With r²SCAN+SOC, we obtain for intermetallic Y2ScAg3 (P4/mmm) a density of states N(E) averaged over approximately EF ± 0.2 eV of 0.619 states/eV per atom. Calculations on HfPdCuSi2 (I-4m2) with HSE06 yield a density of states N(E) averaged over approximately EF ± 0.2 eV of 0.200 states/eV per atom, a shear modulus (VRH average) of 73.74 GPa, a Hill-averaged Young's modulus of 192.9 GPa, a c11 of 223.2 GPa, a c12 of 135.0 GPa and a c13 of 131.2 GPa. Calculations on platinum germanide (Pt2Ge) (I4/mmm) (in the Pt2Si lattice) with HSE06 yield a density of states N(E) averaged over approximately EF ± 0.2 eV of 0.208 states/eV per atom and a Fermi velocity averaged over the Fermi surface of 12.38 10⁵ m/s. With optB86b-vdW, we obtain for intermetallic Pt2AuAl (P4/mmm) a density of states N(E) averaged over approximately EF ± 0.2 eV of 0.146 states/eV per atom. With r²SCAN+rVV10, we obtain for hafnium niobium platinum sulfide (HfNbPtS6) (P3m1) (in the HfTiPtS6 lattice) a density of states N(E) averaged over approximately EF ± 0.2 eV of 0.268 states/eV per atom. Calculations on scandium gallium oxide (Sc3GaO) (Pm-3m) (in the Sc3FeO lattice) with LDA yield a density of states N(E) averaged over approximately EF ± 0.2 eV of 0.514 states/eV per atom. Calculations on NiPTe (P3m1) with r²SCAN+SOC yield a density of states N(E) averaged over approximately EF ± 0.2 eV of 0.409 states/eV per atom. Calculations on ordered Hf0.5Zr0.5Mo (P4/mmm) (in the HfTaMo2 lattice) with HSE06 yield a density of states N(E) averaged over approximately EF ± 0.2 eV of 1.313 states/eV per atom and a Fermi velocity averaged over the Fermi surface of 4.817 10⁵ m/s. Calculations on intermetallic Ti6IrBi (Pm-3) (+0.5% equibiaxial strain in (001)) with PBEsol yield a density of states N(E) averaged over approximately EF ± 0.2 eV of 1.097 states/eV per atom, a total energy per atom referenced to zero strain of 0.676 meV atom⁻¹ and an avg. in-plane stress (+ = tension) of 1.256 GPa. Calculations on VW2Si2Ge (Cmmm) with AM05 yield a density of states N(E) averaged over approximately EF ± 0.2 eV of 0.675 states/eV per atom. With vdW-DF-cx, we obtain for Zr3S3Se2Te (Cm) (-1.5% equibiaxial strain in (001)) a density of states N(E) averaged over approximately EF ± 0.2 eV of 0.150 states/eV per atom. With PBEsol, we obtain for barium palladium zinc silicide (BaPdZn2Si) (I4mm) (strained +4.5% in shear between [110] and [001]) a density of states N(E) averaged over approximately EF ± 0.2 eV of 0.455 states/eV per atom, a total energy per atom referenced to zero strain of 4.459 meV atom⁻¹ and a shear stress component of 1.623 GPa. Calculations on HfCo2Ag (P4/mmm) with r²SCAN+SOC yield a density of states N(E) averaged over approximately EF ± 0.2 eV of 0.344 states/eV per atom, a maximum site-projected spin moment of 0.801 Bohr magnetons and a magnitude of the largest atomic orbital magnetic moment of 0.035 Bohr magnetons. With TM, we obtain for Bi2Te3-type In2Te3 (uniaxial strain ∥ [11-20]: +4.5%) a density of states N(E) averaged over approximately EF ± 0.2 eV of 0.270 states/eV per atom. Calculations on Si4CGe3 (Amm2) with r²SCAN+SOC yield a density of states N(E) averaged over approximately EF ± 0.2 eV of 0.053 states/eV per atom. With PBEsol, we obtain for yttrium vanadium copper telluride (YVCu2Te4) (P2/m) a density of states N(E) averaged over approximately EF ± 0.2 eV of 0.537 states/eV per atom, a spin polarization around the Fermi energy of 81.80 %, a shear modulus (VRH average) of 18.14 GPa, a Hill-averaged Young's modulus of 48.55 GPa, a maximum site-projected spin moment of 2.233 Bohr magnetons and a Poisson's ratio (Voigt–Reuss–Hill average) of 0.339. With SOGGA, we obtain for tantalum selenide (TaSe2) (R-3m) (strained +3.38% in shear between [1-100] and [11-20]) a density of states N(E) averaged over approximately EF ± 0.2 eV of 0.556 states/eV per atom and a Fermi velocity averaged over the Fermi surface of 4.927 10⁵ m/s. Calculations on intermetallic RhPt3 (Pm-3m) with r²SCAN+rVV10 yield a density of states N(E) averaged over approximately EF ± 0.2 eV of 1.715 states/eV per atom. Calculations on TaWMoP3 (R3) with HSE06 yield a density of states N(E) averaged over approximately EF ± 0.2 eV of 0.400 states/eV per atom. Calculations on Ge5Si2C (Cmm2) (pressure: 16 GPa) with AM05 yield a density of states N(E) averaged over approximately EF ± 0.2 eV of 0.055 states/eV per atom. With PBEsol+SOC, we obtain for intermetallic Mo2PtNi (Cmmm) a density of states N(E) averaged over approximately EF ± 0.2 eV of 0.889 states/eV per atom. Calculations on Co2Al3 (P-3m1) with MVS yield a density of states N(E) averaged over approximately EF ± 0.2 eV of 0.779 states/eV per atom. Calculations on iron germanide (Fe3Ge) (Pm-3m) (+0.8% equibiaxial strain in (001)) with BLYP yield a density of states N(E) averaged over approximately EF ± 0.2 eV of 0.861 states/eV per atom, a Fermi velocity averaged over the Fermi surface of 2.481 10⁵ m/s, a spin polarization around the Fermi energy of -40.48 %, a maximum site-projected spin moment of 2.249 Bohr magnetons, a total energy per atom referenced to zero strain of 0.690 meV atom⁻¹ and an avg. in-plane stress (+ = tension) of 1.031 GPa. Experimentally, unstrained Fe3Ge (Pm-3m) has an ordered moment of 2.2 μB (for Fe, by magnetisation measurements). With rev-vdW-DF2, we obtain for intermetallic MgLaPt2Al2 (P-3m1) a density of states N(E) averaged over approximately EF ± 0.2 eV of 0.597 states/eV per atom. With PBEsol, we obtain for Zn2Pt2Rh2VNb (C222) a density of states N(E) averaged over approximately EF ± 0.2 eV of 0.511 states/eV per atom, a spin polarization around the Fermi energy of 36.46 % and a maximum site-projected spin moment of 0.505 Bohr magnetons. Calculations on zirconium vanadium copper nitride (ZrV2CuN) (P4/mmm) with r²SCAN+SOC yield a density of states N(E) averaged over approximately EF ± 0.2 eV of 0.620 states/eV per atom. With r²SCAN, we obtain for Ta2WMoAs4 (Amm2) a density of states N(E) averaged over approximately EF ± 0.2 eV of 0.397 states/eV per atom. Calculations on Au3Ag (Cmmm) with HSE06 yield a density of states N(E) averaged over approximately EF ± 0.2 eV of 0.258 states/eV per atom and a Fermi velocity averaged over the Fermi surface of 13.47 10⁵ m/s. With rMS-RPBEl, we obtain for Ca3Ag2Al (P4/mmm) a density of states N(E) averaged over approximately EF ± 0.2 eV of 0.640 states/eV per atom. With LDA+SOC, we obtain for indium tin antimonide (InSnSb) (F-43m) a density of states N(E) averaged over approximately EF ± 0.2 eV of 0.666 states/eV per atom and a Fermi velocity averaged over the Fermi surface of 8.226 10⁵ m/s. Calculations on SnN (P-62m) with HSE06 yield a density of states N(E) averaged over approximately EF ± 0.2 eV of 0.119 states/eV per atom. With PBEsol, we obtain for intermetallic Ti2MoAl2 (Amm2) a density of states N(E) averaged over approximately EF ± 0.2 eV of 0.758 states/eV per atom, an intraband plasma frequency ωp (isotropic average) of 3.485 eV and a product of resistivity and electron mean free path, averaged over directions of 13.20 10⁻¹⁶ Ω m².